formula, symmetry, system, method, remark, result, expt.
magnesium zinc oxide (MgZnO2), "P3m1, no. 156", "(11-20) slab, 9.8 Å film", DFT (r2SCAN), -, average nearest-neighbor distance 1.928 Å; extent of the slab's atomic coordinates along the surface normal 8.211 Å; shortest interatomic distance 1.871 Å, -
C, "R-3m, no. 166", "2D sheet, 3 layers", rev-vdW-DF2, -, average nearest-neighbor distance 1.423 Å; vertical distance between the top and bottom atoms 6.838 Å; average layer-to-layer distance 3.419 Å, -
Ag6AsPS6, "R3, no. 146", -, DFT-PBEsol, -, volume per atom 20.3 A^3/atom, -
CaAl4O7, C2/c, -, HSE06@PBE, -, calculated bandgap 5.67 eV, -
Ta2O5, Pbam, "neutral O vacancy (site 2 of 3), 28-atom cell", DFT-PBE, -, mean radial displacement of the defect's first coordination shell (positive outward) 0.822 Å; maximum host-atom displacement 1.249 Å, -
anatase TiO2, I41/amd, "(110) surface, 12.0 Å film", DFT-PBEsol, -, calculated lowest direct bandgap 2.273 eV, "bulk TiO2 (anatase, I41/amd): smallest direct gap = 3.5 eV"
rutile SnO2, -, "(100) slab, 9.5 Å film", RPBE, -, surface energy γ 0.84 J/m^2, -
SnSb2Te4, "R-3m, no. 166", "2D sheet, 2 layers", SCAN, -, electron affinity 4.37 eV, -
nickel germanide (NiGe), -, "slab model of the (010) surface, about 10 Å thick", DFT (LDA), -, vacuum work function 4.87 eV, -
SnGeO4, Cmmm, "neutral Ge vacancy, 24-atom cell", DFT-PBEsol, -, total magnetic moment per cell 3.99 μB; maximum local spin moment 0.344 μB, -
titanium nickel silicide (TiNiSi2), "Pmmn, no. 59", -, DFT-PBEsol, -, ΔE_f -0.58 eV/atom, -
hafnium titanium oxide (HfTiO4), "P-42_1m, no. 113", "(100) slab, 7.1 Å film", DFT-PBE, -, electron affinity 5.06 eV, -
zirconium oxide (ZrO2), "Pca2_1, no. 29", "(100) slab, 8.0 Å film", DFT-PBE, "doubtful: the cells may differ in a second way, such as a distortion that only some of them made, so their differences needn't come from the stated change", surface energy γ 1.07 J/m^2, "ZrO2 (monoclinic, P21/c): mean surface energy = 3.4 J/m² (surface enthalpy, anhydrous surface, averaged over facets, calorimetry on nanoparticles)"
CdHgSTe, "P3m1, no. 156", "(11-20) slab, 6.5 Å film", DFT (LDA), -, surface energy γ 0.28 J/m^2, -
triclinic RuP4, -, -, DFT-PBE, -, a-axis length 4.743 Å; cell length b 7.198 Å; lattice parameter c 7.578 Å; ρ 4.739 g/cc; average nearest-neighbor distance 2.225 Å; shortest interatomic distance 2.174 Å, "a = 4.713 Å (diffraction, on the paper's own axes), density = 4.84 g/cm³ (h (triclinic), 298 K, X-ray density)"
niobium phosphide (NbP), "I4_1md, no. 109", "(110) slab, 7.0 Å film", DFT-PBEsol, -, vacuum work function 4.00 eV, -
ScBi2GaO6, R3, "Cd substituting for Bi (site 1 of 2), 1 in 8", MACE-MPA-0+D3(BJ) (machine-learned potential), -, substitution energy 0.97 eV, -
zirconium titanium selenide (ZrTiSe4), "P2/m, no. 10", -, PBE+D3(BJ), -, average DOS within approximately ±0.2 eV of the Fermi level 0.212 states/eV per atom, -
anti-CdCl2-type Cs2O, R-3m, -, DFT-PBE, -, calculated bandgap 0.97 eV, band gap = 2.0 eV
L11 PtPd, "R-3m, no. 166", "neutral Pd antisite on the Pt site, 32-atom cell", DFT (r2SCAN), doubtful, average DOS within approximately ±0.4 eV of the Fermi level 1.484 states/eV per atom, -
SrAl3Ga, I-4m2, -, rev-vdW-DF2, doubtful: it includes the strain energy of another functional's geometry, ΔE_f -0.32 eV/atom, -
α-quartz SiO2, P3221, "(0001) surface, 5.5 Å film", DFT-PBEsol, -, surface energy γ 2.37 J/m^2, "SiO2 (quartz, P3121): mean surface energy = 0.78 J/m² (powder)"
sodium silver chloride (Na3Ag2Cl5), "C2/m, no. 12", "(100) slab, 22.9 Å film", DFT-PBE, -, electron affinity 4.30 eV, -
hafnium zirconium oxide (Hf3ZrO8), "Amm2, no. 38", "neutral O vacancy (site 5 of 6), 24-atom cell, from the pure elements", MACE-MPA-0 (machine-learned potential), -, E_form 5.87 eV, -